La2BiO2 [I4/mmm], Nb substituting for La, 25% Nb / MGGAC / average DOS within approximately ±0.4 eV of the Fermi level 0.393 states/eV per atom
Cu<sub>3</sub>Pt<sub>2</sub> [Pm] / r2SCAN meta-GGA / length of lattice vector a 6.440 Å / unit cell dimension b 2.705 Å / c 7.798 Å
NSc<sub>3</sub>Si [P4/mbm], (100) slab, thickness t = 9.1 Å / DFT (PBEsol) / surface energy 1.57 J m-2
AlMoTiW [F-43m], (110) slab, thickness t = 8.8 Å / DFT (PBEsol) / surface energy 2.32 J m-2
Pb2ZnO2Cl2 [C2/m], sheet, 1 layer / rev-vdW-DF2 / IP 6.03 eV
GeSc<sub>3</sub>Te<sub>2</sub> [C2/c] / PET-OMat-S (machine-learned potential) / formation energy from the elements -1.09 eV per atom
RbSb [P21/c] / SevenNet-0 (machine-learned potential) / mean atomic volume 44.4 Å^3/atom; vs measured: volume 41.24 Å³/atom (293 K, diffraction)
Mg4Pd5Bi4 [R3m], In substituting for Mg (13-fold site), 25% In / HISS / average DOS within approximately ±0.4 eV of the Fermi level 0.266 states/eV per atom
NbRuCo [P63/mmc], (11-20) surface, 8.4 Å film / MACE-MPA-0 (machine-learned potential) / surface energy 2.30 J m-2
In<sub>4</sub>Pt<sub>3</sub> [R-3m], Cd<sub>In</sub> center (7-fold site), substitution level 1/16 / optB86b-vdW / average DOS within approximately ±0.4 eV of the Fermi level 0.411 states/eV per atom
Co<sub>7</sub>Ge<sub>6</sub>Ti<sub>4</sub> [Im-3m], Sn<sub>Ge</sub> center, substitution level 1/12 / DFT (PBEsol) / ΔE<sub>sub</sub> 1.17 eV
C<sub>2</sub>FKO<sub>6</sub>Pb<sub>2</sub> [P6<sub>3</sub>/mmc], nanosheet, 2 monolayers / DFT-LDA / cleavage energy 0.52 J m-2
AgSb<sub>3</sub> [R-3m] / DFT-LDA (remark: doubtful: it includes the strain energy of another functional's geometry) / formation energy from the elements 0.12 eV per atom
PdAg8 [I4/mmm], (100) surface, 8.6 Å film / DFT (PBEsol) / vacuum work function 4.30 eV
Ag<sub>4</sub>Pt<sub>5</sub>Ti<sub>3</sub> [Cm] / r2SCAN meta-GGA (remark: doubtful: it includes the strain energy of another functional's geometry) / formation energy from the elements -0.35 eV per atom
InRh<sub>4</sub>Sn<sub>6</sub> [I-42m], (001) slab, thickness t = 9.7 Å / DFT (PBEsol) (remark: doubtful) / average DOS within approximately ±0.2 eV of the Fermi level 0.453 states/eV per atom
MnS<sub>4</sub>Sc<sub>2</sub> [C2/m] / PBEsol+DMFT / largest screened d-shell local moment in the paramagnetic phase 4.744 μ_B / largest unscreened (instantaneous) d-shell local moment 4.771 μ_B
CaLu<sub>2</sub>O<sub>4</sub> [Cmcm], Y<sub>Ca</sub> center, substitution level 1/4 / r2SCAN+rVV10 / computed maximum gap around the Fermi energy 3.203 eV / computed E<sub>LUMO</sub> − E<sub>HOMO</sub> 0.000 eV
La<sub>2</sub>MgMnO<sub>6</sub> [R-3], Ca<sub>Mg</sub> center, substitution level 1/4 / DFT (PBEsol) / ΔE<sub>sub</sub> 0.45 eV
Cu<sub>2</sub>FePt [P4mm], (110) slab, thickness t = 9.5 Å / DFT-LDA / magnetic moment per atom 0.76 μ_B/atom
Ag<sub>2</sub>SiTe<sub>3</sub> [Cmc2<sub>1</sub>] / r2SCAN+rVV10 (remark: doubtful: it includes the strain energy of another functional's geometry) / formation energy from the elements -0.06 eV per atom
CuF<sub>6</sub>Ni [R-3], (11-20) slab, thickness t = 4.9 Å / HSEsol / magnetic moment per atom 0.38 μ_B/atom
AlCMoNb [P6<sub>3</sub>mc], Cr<sub>Mo</sub> center, substitution level 1/8 / DFT (PBEsol) / ΔE<sub>sub</sub> 0.29 eV
Fe<sub>3</sub>Ir [Fm-3m], V<sub>Ir</sub><sup>0</sup> center, in the iridium-rich limit, using a cell of 32 atoms / mBEEF (remark: doubtful: it includes the strain energy of another functional's geometry) / energy of formation 2.76 eV
BaGe<sub>2</sub>Mg<sub>2</sub>Zn<sub>2</sub> [R-3m], Si<sub>Ge</sub> center, substitution level 1/8 / DFT (PBEsol) / ΔE<sub>sub</sub> 0.33 eV
IrPt<sub>8</sub> [I4/mmm], (001) slab, thickness t = 5.8 Å / r2SCAN meta-GGA / average DOS within approximately ±0.2 eV of the Fermi level 1.545 states/eV per atom
Ca2Ir2Al3 [C2/m], neutral Ca-on-Al antisite (next to 2 Al and 4 Ir), 28-atom cell, from the pure elements / HSE06 hybrid DFT (remark: doubtful: it includes the strain energy of another functional's geometry) / energy of formation 2.46 eV
AlAs<sub>7</sub>Ga<sub>5</sub>In [R3m], V<sub>As</sub><sup>0</sup> center (site 5 of 7), 42 atoms per supercell, pure elements as reference / r2SCAN+D3(BJ)-ATM (remark: doubtful: it includes the strain energy of another functional's geometry) / energy of formation 2.15 eV
Cu<sub>2</sub>Ga<sub>3</sub>NiSc<sub>2</sub>Zr [Amm2] / PET-OMat-S (machine-learned potential) (remark: doubtful: it relaxed to a cell whose proportions differ from the given one's by over 8%) / mean atomic volume 16.2 Å^3/atom
Sc<sub>2</sub>Te<sub>3</sub> (scandium(III) telluride) [Fddd], (100) slab, thickness t = 4.1 Å / HSE06 hybrid DFT / surface energy 0.55 J m-2
Pt<sub>5</sub>Si<sub>2</sub>Y<sub>2</sub> [P4/mmm], V<sub>Si</sub><sup>0</sup> center, supercell of 36 atoms / r2SCAN+SOC / average DOS within approximately ±0.4 eV of the Fermi level 0.368 states/eV per atom
S<sub>3</sub>TeW<sub>2</sub>, nanosheet / r2SCAN meta-GGA (remark: doubtful) / IP 5.97 eV